Q: What does DFT (PBE) give for YPt<sub>3</sub>Be<sub>2</sub> in #191?
A: The enthalpy of formation is -0.98 eV/atom.

Q: What does r2SCAN+rVV10 give for Te<sub>2</sub>Cl in #12?
A: The enthalpy of formation is -0.31 eV/atom.

Task: estimate the r2SCAN+rVV10 result for CsAuCl<sub>3</sub> in #4 (spin-restricted).
Answer: enthalpy of formation -1.25 eV/atom

Task: estimate the PBE0 result for Cs<sub>2</sub>NaYCl<sub>6</sub> in #225.
Answer: enthalpy of formation -2.33 eV/atom
Experimentally, it has a formation enthalpy of -2400 kJ/mol (ideal cryolite (elpasolite), cubic, single crystal, 298 K, solution calorimetry with thermochemical cycle).